How well do first-principles methods describe C4H7I2NS2 (Cc)?

Volume: measured: 15.58 Å³/atom (293 K, diffraction) | calculated: SevenNet-l3i5 (machine-learned potential) 19.02 Å³/atom; r2SCAN+D3(BJ) 14.89 Å³/atom; r2SCAN+rVV10 14.7 Å³/atom; r2SCAN 15.93 Å³/atom; PET-MAD-S 1.6 (machine-learned potential) 15.85 Å³/atom; rVV10 14.81 Å³/atom; HSE06 18.37 Å³/atom; HSE06+D3(BJ) 14.55 Å³/atom; PBEsol+D3 13.87 Å³/atom; PBEsol 15.43 Å³/atom